Computed values

tetragonal MnGa<sub>2</sub>Se<sub>4</sub> (manganese selenogallate) [I-4], -2.4% isotropic strain within the (001) plane | HSE06 | magnetic moment per atom: 0.7 Bohr magnetons per atom
orthorhombic copper metagermanate | r2SCAN+rVV10 (remark: not the ground state) | magnetic moment per atom: 0.2 Bohr magnetons per atom
L12-ordered CoPt<sub>3</sub>, +1.5% isotropic strain within the (001) plane | HSE06 | magnetic moment per atom: 0.8 Bohr magnetons per atom; vs measured: unstrained Co0.25Pt0.75 (Pm-3m): saturation moment per atom = 0.61 μB
MnTe [F-43m] | optB88-vdW+SOC | magnetic moment per atom: 2.5 Bohr magnetons per atom
MoGa3 [Pm-3m] | HSE06 | magnetic moment per atom: 0.4 Bohr magnetons per atom
orthorhombic Fe<sub>2</sub>BiSbO<sub>8</sub> [Immm], ε_[100] = +0.8%, uniaxial | LDA | magnetic moment per atom: 0.0 Bohr magnetons per atom
rhombohedral BiCrO<sub>3</sub> (bismuth chromite) [R-3c] | PBEsol (remark: not the ground state) | magnetic moment per atom: 0.6 Bohr magnetons per atom; vs measured: BiCrO3 (C2/c): saturation moment per atom = 0.01 μB (in a saturating field, approximate weak net moment of antiferromagnet, below 120 K)
hexagonal Gd<sub>2</sub>In [P6<sub>3</sub>/mmc] | HSE06 | magnetic moment per atom: 5.1 Bohr magnetons per atom